| crystal | symmetry | case | measured | theory | remark | result |
|---|---|---|---|---|---|---|
| Ga₂AlP₂As | I4/mmm, tetragonal | - | - | r²SCAN | - | density of states within about 0.2 eV of the Fermi level 0.469 states/eV per atom |
| FeCo₅Ga₂ | I4/mmm, tetragonal | - | - | LDA | - | density of states within about 0.2 eV of the Fermi level 0.996 states/eV per atom; spin polarisation near the Fermi level -58.79 %; largest spin moment on one atom 2.626 μB |
| Y3Ni2Ag3 | P-62m | - | - | LDA | - | density of states within about 0.2 eV of the Fermi level 0.717 states/eV per atom |
| HNiSe₂ | Pmn2₁, orthorhombic | on the lattice of HNiS2 | - | rev-vdW-DF2 | - | density of states within about 0.2 eV of the Fermi level 0.345 states/eV per atom |
| KScNb₂O₆ | I4̄2m, tetragonal | - | - | r²SCAN | - | density of states within about 0.2 eV of the Fermi level 0.597 states/eV per atom |
| 2H-VS₂ | - | +2.4% shear strain between [1-100] and [0001] | - | r2SCAN+rVV10 | - | density of states within about 0.2 eV of the Fermi level 0.178 states/eV per atom; spin polarisation near the Fermi level -47.90 %; largest spin moment on one atom 0.984 μB |
| Pd2Cu2Sn | C2/m | +3% biaxial strain in the (001) plane | - | r²SCAN | - | density of states within about 0.2 eV of the Fermi level 0.375 states/eV per atom; energy relative to the unstrained cell 6.976 meV/atom; mean in-plane stress, positive in tension 2.972 GPa |
| NbS2 | P-6m2 | at 4 GPa | - | LDA | - | density of states within about 0.2 eV of the Fermi level 0.895 states/eV per atom; mean Fermi velocity 2.636 10⁵ m/s |
| Zr₃NbTi₂Ge₄ | Amm2, orthorhombic | -0.8% biaxial strain in the (100) plane | - | PBEsol+SOC | - | density of states within about 0.2 eV of the Fermi level 0.864 states/eV per atom |
| CaLiSb₂ | I4/mmm, tetragonal | on the lattice of CaMgSb2 | - | optB88-vdW | - | density of states within about 0.2 eV of the Fermi level 0.672 states/eV per atom |
| YbPd₅Al₂ | I4/mmm, tetragonal | - | - | HSE06 | doubtful | density of states within about 0.2 eV of the Fermi level 0.369 states/eV per atom |
| SrCoCuZn | R3m, rhombohedral | on the lattice of SrPdCuZn | - | HSE06 | - | density of states within about 0.2 eV of the Fermi level 0.480 states/eV per atom; spin polarisation near the Fermi level -22.36 %; largest spin moment on one atom 1.993 μB |
| TiNb₃CN₃ | P3m1, trigonal | -2.4% uniaxial strain along [11-20] | - | MS2 | - | density of states within about 0.2 eV of the Fermi level 0.399 states/eV per atom |
| TaRh₆Au₂ | Immm, orthorhombic | - | - | SOGGA | - | density of states within about 0.2 eV of the Fermi level 1.083 states/eV per atom |
| CoN | F4̄3m, cubic | -1% biaxial strain in the (110) plane | - | r²SCAN | - | density of states within about 0.2 eV of the Fermi level 0.710 states/eV per atom; mean Fermi velocity 5.017 10⁵ m/s; energy relative to the unstrained cell 1.500 meV/atom; mean in-plane stress, positive in tension -2.562 GPa |
| CoPd | R3̄m, rhombohedral | - | CoPd (phase not stated): ordered moment = 1.97 μB (for Co, neutron diffraction) | PBEsol | - | density of states within about 0.2 eV of the Fermi level 1.098 states/eV per atom; mean Fermi velocity 3.560 10⁵ m/s; spin polarisation near the Fermi level -73.78 %; largest spin moment on one atom 1.882 μB; magnetocrystalline anisotropy (positive for an easy axis) 0.151 meV/atom; magnetocrystalline anisotropy per volume (positive for an easy axis) 1.900 MJ/m³ |
| Ti₃TaCu₃ | R3m, rhombohedral | - | - | PBEsol | - | density of states within about 0.2 eV of the Fermi level 1.032 states/eV per atom |
| GdPtPO | P4/nmm, tetragonal | - | - | LDA (VWN) | - | density of states within about 0.2 eV of the Fermi level 0.427 states/eV per atom; spin polarisation near the Fermi level -23.53 %; largest spin moment on one atom 6.849 μB |
| Hf₆CoS₂ | P6̄2m, hexagonal | - | - | WC | - | density of states within about 0.2 eV of the Fermi level 0.556 states/eV per atom |
| Ba₂MnMoO₆ | I4/m, tetragonal | on the lattice of Sr2MnMoO6 | Ba2MnMoO6 (Fm-3m): ordered moment = 3.87 μB (for Mn, in a non-collinear model, at 1.5 K, by neutron diffraction, on a powder) | PBEsol | doubtful | density of states within about 0.2 eV of the Fermi level 0.295 states/eV per atom; spin polarisation near the Fermi level -60.28 %; largest spin moment on one atom 1.740 μB |
| La₂FeIr₄Sn₃ | P4̄m2, tetragonal | on the lattice of La2FeIr4Ge3 | - | optB86b-vdW | - | density of states within about 0.2 eV of the Fermi level 0.582 states/eV per atom; spin polarisation near the Fermi level -11.13 %; largest spin moment on one atom 2.328 μB |
| W₂Ru₃Ni | Cm, monoclinic | +2.4% biaxial strain in the (100) plane | - | HSE06 | - | density of states within about 0.2 eV of the Fermi level 0.737 states/eV per atom; energy relative to the unstrained cell 19.86 meV/atom; mean in-plane stress, positive in tension 9.877 GPa |
| VMnAl₂ | P4/mmm, tetragonal | -3% biaxial strain in the (001) plane | - | HSE06 | - | density of states within about 0.2 eV of the Fermi level 0.313 states/eV per atom; spin polarisation near the Fermi level -29.15 %; largest spin moment on one atom 3.340 μB |
| PbCu₃S₂Se₂ | Fmm2, orthorhombic | - | - | PBEsol | - | density of states within about 0.2 eV of the Fermi level 0.527 states/eV per atom |
| VAu3 | I4/mmm | - | - | mBEEF | not the ground state | density of states within about 0.2 eV of the Fermi level 0.721 states/eV per atom; mean Fermi velocity 3.389 10⁵ m/s; spin polarisation near the Fermi level 42.76 %; largest spin moment on one atom 2.321 μB |
| TaNi₆Si | P4/mmm, tetragonal | on the lattice of TaNi6Ga | - | r2SCAN-L | - | density of states within about 0.2 eV of the Fermi level 0.540 states/eV per atom |
| RhCoNi2Pt2 | P1 | on the lattice of RhCoNi2Ag2 | - | r²SCAN | doubtful: it relaxed to a cell whose proportions differ from the given one's by over 8% | density of states within about 0.2 eV of the Fermi level 0.924 states/eV per atom; spin polarisation near the Fermi level -62.40 %; largest spin moment on one atom 2.227 μB |
| Sc₂TaCo | Imm2, orthorhombic | +2% biaxial strain in the (010) plane, other dimensions held | - | LDA | - | density of states within about 0.2 eV of the Fermi level 1.053 states/eV per atom; mean Fermi velocity 2.321 10⁵ m/s |
| GaBi | Pm3̄m, cubic | - | - | HSE06 | - | density of states within about 0.2 eV of the Fermi level 0.509 states/eV per atom; mean Fermi velocity 13.44 10⁵ m/s |
| Cd4Pd2GaAl | P-6m2 | - | - | PBEsol | - | density of states within about 0.2 eV of the Fermi level 0.222 states/eV per atom |
| VTaGe | I4/mmm, tetragonal | - | - | LDA | - | density of states within about 0.2 eV of the Fermi level 0.892 states/eV per atom |
| Co2Pd2Pt | I4mm | on the lattice of Co2Pd2Ni | - | optPBE-vdW | - | density of states within about 0.2 eV of the Fermi level 1.080 states/eV per atom; spin polarisation near the Fermi level -30.20 %; largest spin moment on one atom 1.738 μB |